Computed values

iron niobium oxide (FeNbO₄) (#65); revPBE (remark: not the ground state); largest local spin magnetic moment μ_spin: 3.960 μB
intermetallic Ni₂Ag₃, film with its surfaces parallel to the (100) planes, thickness ≈ 8 Å, Au substituted for the outermost Ag; DFT (PBE); largest local spin magnetic moment μ_spin: 0.385 μB
LaYAl2O6 (R32), Cd substituting for Al, 1 in 8; r2SCAN+rVV10 (remark: doubtful: the cell's symmetry or starting geometry may have kept it from a lower structure); largest local spin magnetic moment μ_spin: 0.126 μB
layered perovskite K₂NiF₄; PBE+U; largest local spin magnetic moment μ_spin: 1.763 μB; vs observed: ordered moment 2 μB (K2NiF4 type, for Ni)
iron oxide (Fe₃O₄) (#141); DFT (PBE) (remark: not the ground state); largest local spin magnetic moment μ_spin: 3.876 μB; vs observed: Fe3O4 (Fd-3m): ordered moment 3.82 μB (single crystal, for Fe, 298 K, A (tetrahedral) site, 1.2% Ti, room temperature uncertain)
manganese vanadium oxide (MnVO₄) (#31), (100) surface, 4.3 Å thick; WC; largest local spin magnetic moment μ_spin: 3.753 μB
vanadium chloride (VCl₃), two-dimensional (2D) nanosheet; DFT (PBEsol); largest local spin magnetic moment μ_spin: 1.678 μB
alpha-Sr₂VO₄; HSE06 hybrid DFT; largest local spin magnetic moment μ_spin: 0.825 μB
nickel oxide (NiO) (#166); PBE+U; largest local spin magnetic moment μ_spin: 1.648 μB; vs observed: ordered moment 1.8 μB (NaCl type, rhombohedrally distorted, for Ni)
Ni₃TeO₆ (#146); r2SCAN+rVV10; largest local spin magnetic moment μ_spin: 1.643 μB; vs observed: ordered moment 2.03 μB (for Ni, neutron powder diffraction)
Ge₃Si₃N₈ (#146), neutral Ge vacancy defect, 28-atom supercell; DFT (PBEsol) (remark: doubtful); largest local spin magnetic moment μ_spin: 0.269 μB
vanadium cobalt nickel silicide (V₂CoNiSi₂) (#115); DFT (PBE); largest local spin magnetic moment μ_spin: 0.283 μB
Al2PAs (R3m), Ge substituting for P, under +1.2% of biaxial strain in the (0001) plane ({111} on the underlying cubic axes), 1 in 7; rSCAN; largest local spin magnetic moment μ_spin: 0.097 μB
magnesium iron fluoride (MgFeF₄) (#65), (100) surface, 6.7 Å thick; r2SCAN meta-GGA; largest local spin magnetic moment μ_spin: 3.347 μB
manganese mercury sulfide (Mn₂HgS₃) (#44), (100) surface, 8.1 Å thick; DFT (PBE); largest local spin magnetic moment μ_spin: 4.214 μB
BiSbSeTe₂ (#8), neutral Sb vacancy defect (site 1 of 2), 30-atom supercell; rev-vdW-DF2; largest local spin magnetic moment μ_spin: 0.100 μB